Q: What does SCAN give for cubic PbVO₃ [Pm3̄m, cubic] (remark: doubtful)?
A: The spin polarization near the Fermi level is 99.84 % and the highest spin magnetic moment among all atomic sites is 1.056 μ_B.

Task: estimate the rSCAN result for cubic KTaO₃ (+2% biaxial strain in the (001) plane).
Answer: average volume per atom 13 Å3/atom
Experimentally, unstrained KTaO3 (Pm-3m) has a volume of 12.69 Å³/atom (298 K, diffraction).

Q: What does SevenNet-0 (machine-learned potential) give for HfTiO4 [P4/mmm]?
A: The formation enthalpy is -3.2 eV atom⁻¹.
Measurements on HfTiO4 (orthorhombic alpha-PbO2 type, disordered, Pbcn) find a formation enthalpy of -2034 kJ/mol (powder, 298 K, oxide-melt solution calorimetry with tabulated oxide enthalpies).

Q: What does GW (G0W0@PBEsol) give for tetragonal BaSrTiHfO₆ [I4̄, tetragonal]?
A: The calculated minimum direct band gap is 4.330 eV.